The (100) facet of ZnMg5O6 (C2/m, No. 12) (t_film = 12.7 Å) was studied in GGA-PBE, where its electron affinity equals 1.93 eV.
Measurements on MgO (Fm-3m) find a volume of 9.33 Å³/atom (298 K, diffraction). Within LDA, MgO (Fm-3m) is found to have a volume of 9.2 Å³ per atom.
The (100) surface of LiAg3Cl4 (C2/m) (12.8 Å film) was studied in GGA-PBE, where its mean distance to the nearest neighbour equals 2.534 Å, its distance between the film's outermost nuclei equals 10.20 Å and its shortest distance between two atoms equals 2.419 Å.
In the lab, BaF2 (fluorite, Fm-3m) shows a smallest direct gap of 11.0 eV (single crystal, Γ15-Γ1 interband transition, above exciton peak, reflection spectra). PbCl2-type barium difluoride was studied in HSE06@PBE, where its theoretical smallest direct gap equals 8.948 eV.